DFT (PBEsol) run on orthorhombic CaSnBi2O8 [Immm, No. 71] finished: atomic volume = 13.9 Å^3/atom
r2SCAN meta-GGA run on cubic NbCu7 [Fm-3m, No. 225], biaxially strained by -0.8% in the (001) plane (remark: doubtful) finished: average DOS within approximately ±0.2 eV of the Fermi level = 0.443 states/eV per atom, highest spin moment of any atom = 1.030 μB
r2SCAN meta-GGA run on trigonal HfWNbC3 [P3m1, No. 156] finished: atomic volume = 11.3 Å^3/atom
MACE-MPA-0 (machine-learned potential) run on trigonal MgYRh2Ge2 [P-3m1, No. 164] (remark: without LO-TO splitting) finished: ω_max(Γ) = 305 cm-1
PET-OMat-S (machine-learned potential) run on hexagonal Co6In2SnSb [P-6m2, No. 187] finished: bulk modulus K = 121 GPa
HSE06 hybrid DFT run on SnSbSe2 [P21/m], -0.5% biaxial strain in the (001) plane finished: average DOS within approximately ±0.2 eV of the Fermi level = 0.157 states/eV per atom
DFT-LDA run on ZnAl2O4 spinel, shear strain of +1.5% between the [001] and [110] directions (remark: doubtful) finished: reciprocal of the direction-averaged inverse hole effective mass = 0.962 m_0
PET-OMAD-S (machine-learned potential) run on trigonal Pb3Zn3Se4Te2 [P3m1, No. 156] finished: atomic volume = 31.4 Å^3/atom
DFT (PBEsol) run on tetragonal CsTlLi2Br4 [I-42m, No. 121] (remark: doubtful) finished: reciprocal of the direction-averaged inverse hole effective mass = 1.526 m_0
HSE06 hybrid DFT run on trigonal CoCl3 [P-31m, No. 162] finished: theoretical minimum vertical band gap = 3.189 eV, median photon energy hν for optical transitions = 6.276 eV
TM run on Ba4Mg3Zn [P4/mmm] (remark: doubtful: it includes the strain energy of another functional's geometry) finished: formation enthalpy = -0.04 eV atom⁻¹
r2SCAN meta-GGA run on cubic NiPt3Si8 [Pm-3m, No. 221], biaxially strained by +1.2% in the (110) plane finished: atomic volume = 15.4 Å^3/atom
DFT-LDA run on hexagonal In5C3As [P6_3mc, No. 186] (remark: doubtful: it includes the strain energy of another functional's geometry) finished: formation enthalpy = 0.82 eV atom⁻¹
HSE06 hybrid DFT run on triclinic Mg2Cd4Se5S [P1, No. 1] finished: theoretical minimum vertical band gap = 2.162 eV, reciprocal of the direction-averaged inverse hole effective mass = 0.376 m_0
HSE06 hybrid DFT run on ilmenite-type MgGeO3 [R-3], +1% uniaxial strain along [0001] finished: theoretical minimum vertical band gap = 6.114 eV, reciprocal of the direction-averaged inverse hole effective mass = 1.532 m_0, strain energy per atom = 0.753 meV per atom, σ (uniaxial, tension positive) = 2.865 GPa; vs experimental value: unstrained MgGeO3 (Pbca): optical gap 5.68 eV (polycrystal, 295 K, diffuse reflectance)
r2SCAN meta-GGA run on orthorhombic Ca2HfS4 [Pbam, No. 55] finished: bulk modulus K = 64 GPa